{"formula": "Ti3Mo3Ge2Si", "sg": "P-62m, #189", "case": "+1% uniaxial strain along [0001]", "xc": "GGA-PBEsol", "remark": "without LO-TO splitting", "highest phonon wavenumber at q = 0 (without LO–TO splitting) [cm⁻¹]": 455}
{"formula": "LaSnSbO6", "sg": "P312", "xc": "MACE-MPA-0 (machine-learned potential)", "remark": "without LO-TO splitting", "highest phonon wavenumber at q = 0 (without LO–TO splitting) [cm⁻¹]": 637}
{"formula": "Ga4B2As3Sb3", "sg": "P3m1, #156", "case": "+1.5% biaxial strain in the (0001) plane", "xc": "r²SCAN", "remark": "without LO-TO splitting", "highest phonon wavenumber at q = 0 (without LO–TO splitting) [cm⁻¹]": 630}
{"formula": "CdTlAs3O6", "sg": "R3, #146", "xc": "GGA-PBEsol", "remark": "without LO-TO splitting", "highest phonon wavenumber at q = 0 (without LO–TO splitting) [cm⁻¹]": 781}
{"formula": "lutetium scandium oxide (LuScO4)", "sg": "Cm, #8", "xc": "SevenNet-0 (machine-learned potential)", "remark": "without LO-TO splitting", "highest phonon wavenumber at q = 0 (without LO–TO splitting) [cm⁻¹]": 695}
{"formula": "scandium zinc sulfide (Sc3ZnS)", "sg": "Pm-3m, #221", "xc": "r²SCAN", "remark": "without LO-TO splitting", "highest phonon wavenumber at q = 0 (without LO–TO splitting) [cm⁻¹]": 532}
{"formula": "SiGe", "sg": "Fmmm, #69", "case": "at 1 GPa", "xc": "GFN1-xTB (tight binding)", "remark": "without LO-TO splitting", "highest phonon wavenumber at q = 0 (without LO–TO splitting) [cm⁻¹]": 455, "measured": "Si0.5Ge0.5 (diamond-type random alloy, Fd-3m): highest zone-centre phonon 490 cm⁻¹ (film, 300 K, Raman scattering)"}
{"formula": "intermetallic ScW5", "sg": "Cmmm, #65", "xc": "HSE", "remark": "without LO-TO splitting", "highest phonon wavenumber at q = 0 (without LO–TO splitting) [cm⁻¹]": 307}
{"formula": "Sr2RuAlO6", "sg": "Fm-3m", "case": "+0.5% biaxial strain in the (001) plane", "xc": "GGA-PBEsol", "remark": "not the ground state; without LO-TO splitting", "highest phonon wavenumber at q = 0 (without LO–TO splitting) [cm⁻¹]": 798}
{"formula": "intermetallic ZrCuSn", "sg": "P63mc, #186", "xc": "GGA-PBEsol", "remark": "without LO-TO splitting", "highest phonon wavenumber at q = 0 (without LO–TO splitting) [cm⁻¹]": 218}
{"formula": "intermetallic RhCo5", "sg": "P4/mmm, #123", "case": "on the lattice of RhCu5", "xc": "r²SCAN", "remark": "without LO-TO splitting", "highest phonon wavenumber at q = 0 (without LO–TO splitting) [cm⁻¹]": 255}
{"formula": "Ba6Te2S3Se", "sg": "C2, #5", "xc": "GGA-PBEsol", "remark": "without LO-TO splitting", "highest phonon wavenumber at q = 0 (without LO–TO splitting) [cm⁻¹]": 199}
{"formula": "In6SbAs5", "sg": "Cm, #8", "xc": "GGA-PBEsol", "remark": "without LO-TO splitting", "highest phonon wavenumber at q = 0 (without LO–TO splitting) [cm⁻¹]": 244}
{"formula": "WRu3", "sg": "Pmm2", "xc": "MACE-MPA-0 (machine-learned potential)", "remark": "without LO-TO splitting", "highest phonon wavenumber at q = 0 (without LO–TO splitting) [cm⁻¹]": 174}
{"formula": "PbO (plumbous oxide)", "sg": "Pnma, #62", "case": "at 3 GPa", "xc": "r²SCAN+rVV10", "remark": "without LO-TO splitting", "highest phonon wavenumber at q = 0 (without LO–TO splitting) [cm⁻¹]": 536}
{"formula": "orthorhombic germanium(II) selenide", "case": "+1% uniaxial strain along [010], other dimensions held", "xc": "rVV10", "remark": "without LO-TO splitting", "highest phonon wavenumber at q = 0 (without LO–TO splitting) [cm⁻¹]": 209, "measured": "unstrained GeSe (gamma, hexagonal layered, P63mc): highest zone-centre phonon 269 cm⁻¹ (Raman spectroscopy)"}
{"formula": "lithium indium chloride (Li2InCl3)", "sg": "Immm, #71", "xc": "BEEF-vdW", "remark": "doubtful: the result may have an error that comes from the set-up or the analysis; without LO-TO splitting", "highest phonon wavenumber at q = 0 (without LO–TO splitting) [cm⁻¹]": 437}
{"formula": "In2S2BrI", "sg": "Pmm2, #25", "xc": "HSE06+D3(BJ)", "remark": "without LO-TO splitting", "highest phonon wavenumber at q = 0 (without LO–TO splitting) [cm⁻¹]": 338}
{"formula": "francium rubidium iodide (FrRb3I4)", "sg": "Cmmm, #65", "xc": "r²SCAN+D3(BJ)-ATM", "remark": "without LO-TO splitting", "highest phonon wavenumber at q = 0 (without LO–TO splitting) [cm⁻¹]": 85}
{"formula": "AgGeSeS2", "sg": "C2/m", "xc": "r²SCAN+D3(BJ)", "remark": "without LO-TO splitting", "highest phonon wavenumber at q = 0 (without LO–TO splitting) [cm⁻¹]": 406}
{"formula": "Sc3AuGa2", "sg": "P4/mmm", "xc": "GGA-PBEsol", "remark": "without LO-TO splitting", "highest phonon wavenumber at q = 0 (without LO–TO splitting) [cm⁻¹]": 237}
{"formula": "Y2AsO2", "sg": "I4/mmm, #139", "xc": "WC", "remark": "without LO-TO splitting", "highest phonon wavenumber at q = 0 (without LO–TO splitting) [cm⁻¹]": 576}
{"formula": "intermetallic Ag2GaAl2", "sg": "P2/m, #10", "xc": "GGA-PBEsol", "remark": "without LO-TO splitting", "highest phonon wavenumber at q = 0 (without LO–TO splitting) [cm⁻¹]": 328}
{"formula": "niobium nickel silicide (NbNi3Si4)", "sg": "R3, #146", "xc": "GGA-PBEsol", "remark": "without LO-TO splitting", "highest phonon wavenumber at q = 0 (without LO–TO splitting) [cm⁻¹]": 426}